Calculated properties

monoclinic ordered Bi2Te2.5Se0.5 [Cm] was studied in r2SCAN+rVV10, where its elastic shear modulus equals 18 GPa and its Young's modulus E equals 46 GPa. Within r2SCAN+U, monoclinic Ba1 Fe4 Mn2 O11 [Cc] is found to have an elastic shear modulus of 84 GPa and a Young's modulus E of 215 GPa. In experiments on CuSCN (beta-CuSCN, P63mc), the ionisation energy is 5.72 eV (film, synchrotron photoelectron spectroscopy). Within r2SCAN, the (11-20) facet of β-copper(I) thiocyanate [P63mc] is found to have an ionization potential (IP) of 5.1 eV. orthorhombic Mo2 Nb2 Ta1 [Cmcm] was studied in r2SCAN, where its elastic shear modulus equals 59 GPa and its Young's modulus E equals 163 GPa. Within r2SCAN, monoclinic As1 Sc5 Te5 [Cm] is found to have a net magnetization of 0.0 μB/atom. Within HSE06, a neutral vacancy on the O sublattice in orthorhombic ordered Ba0.5Ca0.5Ga2O4 [Imm2] is found to have a net magnetic moment of the vacancy supercell relative to the pristine supercell of 0.00 Bohr magnetons. La2IrCu3 [Pmmn] was studied in RPBE, where its RPBE E_ad(OH) equals -1.26 eV. trigonal As2 Bi4 S3 [P-3m1] was studied in vdW-DF3-opt2, where its ρ_calc equals 7.56 g cm⁻³ and its energy relative to competing phases equals 50 meV atom⁻¹. As measured, CuAlTe2 (I-42d) has a band gap of 2.06 eV (chalcopyrite, 300 K) and a band gap of 2.06 eV. chalcopyrite copper aluminum ditelluride was studied in HSE06, where its theoretical minimum direct band gap equals 2.27 eV and its theoretical SOC-corrected band gap equals 2.04 eV. orthorhombic Hf15 N8 Sc1 [Imm2] was studied in r2SCAN, where its net magnetization equals 0.0 μB/atom. Li on Zn's site in ZnInAsSe [R3m] was studied in a hydrogen-like model (on r2SCAN+rVV10's band mass) (remark: a hydrogen-like estimate), where its acceptor CTL w.r.t. VBM equals 0.04 eV and its energy separation between the deepest defect level and the nearest band edge equals 0.04 eV. wurtzite magnesium sulfide [P63mc] was studied in r2SCAN+rVV10, where its elastic shear modulus equals 20 GPa and its Young's modulus E equals 55 GPa. trigonal Ba1 O6 Pt2 [P-31m] was studied in HSE06, where its theoretical band gap equals 0.0 eV. Within r2SCAN+rVV10, Mg2In2S5 [P3m1] is found to have an exfoliation energy normalised by in-plane area of 39.5 meV/Å^2 and an exfoliation energy without dispersion correction of 25.3 meV/Å^2. Within r2SCAN with spin-orbit coupling, cubic Ac1 Al1 O3 [Pm-3m] is found to have a r2SCAN k-linear spin-splitting coefficient at the CBM of 0.00 eV Å, a relative weight of the Rashba component in the r2SCAN conduction-band-edge spin texture of 0.00 % and a valley splitting at the valence band maximum (r2SCAN) of 0.000 meV. Within r2SCAN, HfTaRe2 [Fm-3m] is found to have an elastic shear modulus of 119 GPa and a Young's modulus E of 310 GPa.